DFT results

[r2SCAN] VRu₂Zn in P4/mmm: lowest Γ-point phonon frequency excluding acoustic modes (imaginary reported as negative) = 89.40 cm⁻¹
[HISS] SrRhGa in P4/nmm, (001) biaxial strain, ε∥ = +1.5%, ε⊥ = 0: lowest Γ-point phonon frequency excluding acoustic modes (imaginary reported as negative) = 90.40 cm⁻¹
[PBEsol] Sn3PO4F3 in R3: lowest Γ-point phonon frequency excluding acoustic modes (imaginary reported as negative) = 63.82 cm⁻¹, ⟨ε∞⟩ = 3.674, zero-frequency electronic refractive index (directional average) = 1.917, optical birefringence (extraordinary minus ordinary) = 0.000; vs lab value: size of the birefringence 0.027 (at 546 nm, polarizing microscope with Berek compensator)
[PBEsol] Ni₂B in I4/mcm, +2.4% strain along the [001] axis, no transverse cell relaxation: lowest Γ-point phonon frequency excluding acoustic modes (imaginary reported as negative) = 137.8 cm⁻¹
[SevenNet-l3i5 (machine-learned potential)] Ta₂MoPt in Fm3̄m: lowest Γ-point phonon frequency excluding acoustic modes (imaginary reported as negative) = 46.52 cm⁻¹
[r2SCAN] rock-salt InSe, [001] axis strained uniaxially by +1%: lowest Γ-point phonon frequency excluding acoustic modes (imaginary reported as negative) = 76.20 cm⁻¹
[PBEsol] VMnAl₂ in F4̄3m, -3% strain along the [110] axis, no transverse cell relaxation: lowest Γ-point phonon frequency excluding acoustic modes (imaginary reported as negative) = 223.7 cm⁻¹
[MACE-MPA-0 (machine-learned potential)] Mg₄OTe₃ in R3m: lowest Γ-point phonon frequency excluding acoustic modes (imaginary reported as negative) = -213.3 cm⁻¹
[HSE06] Ga₃AlBP₅ in R3m, [112̄0] axis strained uniaxially by -0.75%: lowest Γ-point phonon frequency excluding acoustic modes (imaginary reported as negative) = 64.67 cm⁻¹
[r2SCAN+rVV10] Cu₂Bi₂O₂SSe in P4mm (remark: doubtful): lowest Γ-point phonon frequency excluding acoustic modes (imaginary reported as negative) = 48.68 cm⁻¹
[PBEsol] SrCdOTe in P63mc, on the lattice of SrZnOTe: lowest Γ-point phonon frequency excluding acoustic modes (imaginary reported as negative) = 45.46 cm⁻¹, ⟨ε∞⟩ = 6.481, zero-frequency electronic refractive index (directional average) = 2.546
[PBEsol] LaCu2In3 in P6/mmm: lowest Γ-point phonon frequency excluding acoustic modes (imaginary reported as negative) = 27.87 cm⁻¹
[r2SCAN] kesterite Cu₂ZnGeS₄ in I4̄, -1.5% isotropic strain within the (110) plane: lowest Γ-point phonon frequency excluding acoustic modes (imaginary reported as negative) = 77.22 cm⁻¹
[PBEsol] SnSe₂ in I4̄2d, [110] axis strained uniaxially by -1.5% (remark: doubtful: it relaxed to a cell whose proportions differ from the given one's by over 8%): lowest Γ-point phonon frequency excluding acoustic modes (imaginary reported as negative) = 26.96 cm⁻¹
[PBEsol] CaPtFeSi₂ in I4̄m2: lowest Γ-point phonon frequency excluding acoustic modes (imaginary reported as negative) = 165.5 cm⁻¹
[PET-MAD-S 1.6 (machine-learned potential)] SrMg₂P₂O₈ in P3̄: lowest Γ-point phonon frequency excluding acoustic modes (imaginary reported as negative) = 76.84 cm⁻¹, average κL at 300 K = 1.648 W m-1 K-1, lattice thermal conductivity perpendicular to the c axis at 300 K = 1.723 W m-1 K-1, c-axis κ_lat at 300 K = 1.498 W m-1 K-1, mean κ_lat of the monoisotopic crystal at T = 300 K = 1.651 W m-1 K-1
[PBEsol] Ba₂ScTaO₆ in P4/mmm: lowest Γ-point phonon frequency excluding acoustic modes (imaginary reported as negative) = 71.81 cm⁻¹, ⟨ε∞⟩ = 5.047, zero-frequency electronic refractive index (directional average) = 2.247, optical birefringence (extraordinary minus ordinary) = 0.020
[Stillinger-Weber (force field)] Cd4S3Te in Cm, -0.5% uniaxial strain along [100]: lowest Γ-point phonon frequency excluding acoustic modes (imaginary reported as negative) = 74.55 cm⁻¹
[r2SCAN] LaInTe in P4/nmm: lowest Γ-point phonon frequency excluding acoustic modes (imaginary reported as negative) = 39.35 cm⁻¹
[MACE-MPA-0 (machine-learned potential)] In₂Ga₃AsBi₄ in R3m: lowest Γ-point phonon frequency excluding acoustic modes (imaginary reported as negative) = 19.35 cm⁻¹
[BEEF-vdW] In2Bi2Se5 in P-3m1, -4.5% biaxial strain in the (0001) plane, other dimensions held: lowest Γ-point phonon frequency excluding acoustic modes (imaginary reported as negative) = -49.51 cm⁻¹
[SevenNet-0+D3(BJ) (machine-learned potential)] Zn2SiO4 in I-42m: lowest Γ-point phonon frequency excluding acoustic modes (imaginary reported as negative) = 136.9 cm⁻¹
[r2SCAN] Au₂GaBS₄ in I4̄: lowest Γ-point phonon frequency excluding acoustic modes (imaginary reported as negative) = -31.09 cm⁻¹
[r2SCAN] zinc-blende CdS, [110]–[001] shear strain: +3%: lowest Γ-point phonon frequency excluding acoustic modes (imaginary reported as negative) = 228.8 cm⁻¹, average κL at 300 K = 14.81 W m-1 K-1, mean κ_lat of the monoisotopic crystal at T = 300 K = 15.59 W m-1 K-1; vs lab value: unstrained CdS (P63mc): thermal conductivity 20 W/(m K) (283 K, handbook value)